Simulation summary

Within DFT-r2SCAN, TaAuAl (No. 107) is found to have a mean Bader basin volume (Ta) of 18.0 Å³, a mean Bader basin volume (Au) of 22.2 Å³ and a mean Bader basin volume (Al) of 9.2 Å³.

LiBiSnCl₆ (No. 163) was studied in r2SCAN+rVV10, where its quadrupole coupling size (Cl) equals 19.5 MHz and its highest NQR line (Cl) equals 10.7 MHz.

TiAgIn₂ (No. 123) was studied in DFT-r2SCAN, where its log moment slope with log volume equals 12.1 and its hydrostatic bulk modulus equals 90.3 GPa.

Y₆Fe₂Pd (No. 71) was studied in DFT-r2SCAN, where its mean Bader charge (Y) equals 1.05 e, its mean Bader charge (Fe) equals -1.83 e and its mean Bader charge (Pd) equals -2.63 e.

Within r2SCAN+rVV10, TcBr₃ (technetium(III) bromide) (No. 193) is found to have a volume of 28 Å³/atom. Experiment gives TcBr3 (Pmmn) a volume of 26.39 Å³/atom (149 K, diffraction).

Within DFT-HSE06, Mn₃VCl₈ (No. 166) is found to have a calculated band gap of 3.9 eV.

RbCuMoCl6 (C2) was studied in DFT-HSE06, where its calculated band gap equals 1.6 eV.

Pb₂SICl (No. 156) was studied in r2SCAN+rVV10, where its electron mass (in the ab plane) equals 0.53 m_e and its electron mass (along c) equals 0.27 m_e.

Tl₃Sm₃HfS₈ (No. 166) was studied in r2SCAN+rVV10 shifted to the HSE06 gap, where its refractive index at 589 nm (across c) equals 2.74 and its refractive index at 589 nm (along c) equals 2.81.

Pr₂O₃ (dipraseodymium trioxide) (No. 206) was studied in DFT-r2SCAN, where its mean Bader charge (Pr) equals 2.17 e and its mean Bader charge (O) equals -1.45 e.

Within DFT-HSE06, Mg₄CdS₅ (No. 119) is found to have a calculated least direct gap of 3.74 eV and a calculated band gap with spin-orbit coupling of 3.72 eV.

PbCu₄(AsO₄)₃ (No. 2) was studied in DFT-r2SCAN, where its net magnetic moment equals 0.1 μB/atom.